DFT results

Formula, Space group, Functional, Mean linear thermal expansion at 300 K by a learned potential [10⁻⁶/K], Mean linear thermal expansion from 300 to 1000 K by a learned potential [10⁻⁶/K], Mean Grüneisen parameter at 300 K by a learned potential, Thermal pressure coefficient at 300 K by a learned potential [MPa/K], experimental value
Y2Si2O7, C2, "a learned potential, quasi-harmonic to first order, on a structure that the potential relaxed and DFT didn't", 6.8, 8.0, 0.98, 2.24, "Y2Si2O7 (C2/m): linear thermal expansion coefficient 4 10⁻⁶/K (powder, 293.15 to 1473.15 K, high-temperature X-ray diffraction)"